Ba2Zr2TiO8 (Cmm2, orthorhombic) / a learned potential, which relaxed it where DFT didn't / volume, as a learned potential alone relaxes it: 13.69 Å³ per atom / formation energy, as a learned potential alone relaxes it: -3.551 eV per atom / energy above rivals, as a learned potential alone relaxes it: 71 meV per atom
Tl2HfF6 (P-3m1, trigonal) / hybrid DFT (HSE06) / computed band gap: 6.04 eV
Mg2Tl (Cmcm) / DFT (r2SCAN) / volume: 22.9 Å³/atom
LaMg3Sb3 (R3m, rhombohedral) / hybrid DFT (HSE06) / computed band gap: 0.68 eV
AgRuF8 (Fd-3m) / DFT (PBE) / density: 4.17 g/cm³ / energy above competing phases: 156 meV/atom / cohesive energy: 3.18 eV/atom / states at Fermi level: 0.78 per eV per atom
samarium metaborate (C2, monoclinic) / DFT (r2SCAN) (remark: 4f moments left out) / magnetic moment: 0.00 μB/atom
LiY2Sn2 (P4/mbm, tetragonal) / DFT (PBE) / density: 5.35 g/cm³ / energy above competing phases: 81 meV/atom / cohesive energy: 3.90 eV/atom / states at Fermi level: 0.65 per eV per atom
α-VO(SO4) (P4/n) / r2SCAN+U+rVV10 / Li atoms taken up per formula unit: 1
UOs3Si2 (P6/mmm, hexagonal) / DFT (r2SCAN) / density: 14.77 g/cm³ / energy above competing phases: 196 meV/atom / cohesive energy: 6.90 eV/atom / states at Fermi level: 0.75 per eV per atom
Ba2BiTaN2 (P2_1/m, monoclinic), NM calculation / r2SCAN+rVV10 / volume: 26.4 Å³/atom
Na5CrBr8 (Cmmm, orthorhombic) / r2SCAN+rVV10 (remark: the magnetic order is undecided) / largest atomic moment: 2.88 μB / magnetisation: 0.09 T / lead of parallel spins over the best other order: 0.0 meV per magnetic atom
manganese dioxide (I-4, tetragonal) / r2SCAN+U / volume: 14.3 Å³/atom [lab value: MnO2 (P42/mnm): volume 9.24 Å³/atom (diffraction)]
BaLu2ZnO5 (Imm2, orthorhombic) / r2SCANh / volume: 13.4 Å³/atom
Rb2Cu2ZrS4 (C2/m, monoclinic) / DFT (r2SCAN) / density: 4.35 g/cm³ / cohesive energy: 4.26 eV/atom
Al5CrO6(OH)6 (Pm) / r2SCAN+U / density: 3.71 g/cm³ / energy above competing phases: 25 meV/atom
LaSbSiO6 (P-31c, trigonal) / DFT (r2SCAN) / formation energy: -2.69 eV/atom